DFT-HSE06 predicts that Ba2Bi3 (space group Immm) (biaxially strained by +1% in the (001) plane) has a theoretical VBM–CBM gap of 0.0 eV. Measurements on unstrained Ba2Bi3 (Immm) find a band gap of 0 eV (a metal, no gap).